According to PBEsol, CsLuTi2O6 (space group Amm2) (at 3 GPa) has a hole effective mass (harmonic mean over directions) of 1.392 mₑ.

At the PBEsol level, HNiO2 (space group Cmcm) shows an atomic volume of 8 Å³ per atom.

According to r2SCAN, orthorhombic Sn2Si3CGe4 (space group Imm2, No. 44) (biaxially strained by -1% in the (001) plane) has an atomic volume of 21 Å³ per atom.

According to r2SCAN, monoclinic InAl5N6 (space group Cm, No. 8) has an atomic volume of 11 Å³ per atom.

In the lab, unstrained ScAlO3 (perovskite, Pnma) shows a density of 4.28 g/cm³. According to PBEsol, rhombohedral ScAlO3 (space group R3, No. 146) (biaxially strained by -1% in the (0001) plane) has an a-axis length of 5.002 Å, a length of lattice vector c of 27.34 Å, a volumetric mass density of 4.033 g cm⁻³, a mean nearest-neighbour (NN) spacing of 1.924 Å, a shortest Sc nearest-neighbour distance of 1.983 Å and a longest Sc–neighbour distance in the first coordination sphere of 2.201 Å.

At the PBEsol level, orthorhombic Nb4CP3 (space group Pmmm, No. 47) shows an atomic volume of 15 Å³ per atom.

At the PBE+D3 level, hexagonal AlB2As3 (space group P-6m2, No. 187) shows a computed energy band gap of 0.0 eV.

When ZnSe (stilleite, F-43m) is measured, the formation enthalpy is -0.845 eV/atom. At the r²SCAN+D3(BJ) level, wurtzite ZnSe (space group P63mc) shows a formation energy from the elements of -0.8 eV/atom.

At the SCAN level, InScO3 (space group P63/mmc) shows a computed energy band gap of 2.9 eV.

At the PET-MAD-S 1.6 (machine-learned potential) level, hexagonal Pd6Ge2Si (space group P-6, No. 174) shows an atomic volume of 15 Å³ per atom.

At the PET-OMat-S (machine-learned potential) level, trigonal AuCu5Sn6 (space group P-3m1, No. 164) (biaxially strained by -3% in the (10-10) plane) shows an atomic volume of 20 Å³ per atom.

In the lab, unstrained NiFe (alloy, Fm-3m) shows an ordered moment of 2.6 μB (for Fe, neutron diffuse scattering). At the revPBE level, tetrataenite (NiFe) (uniaxial strain ε = +3% along [001]) shows an average DOS within approximately ±0.2 eV of the Fermi level of 0.657 states/eV per atom, an average band velocity magnitude at EF of 4.606 10⁵ m/s, a near-EF spin polarization of -50.05 %, a maximum local spin moment of 2.703 μB, a strain energy per atom of 6.674 meV atom⁻¹ and an axial stress under uniaxial loading (tensile positive) of 5.282 GPa.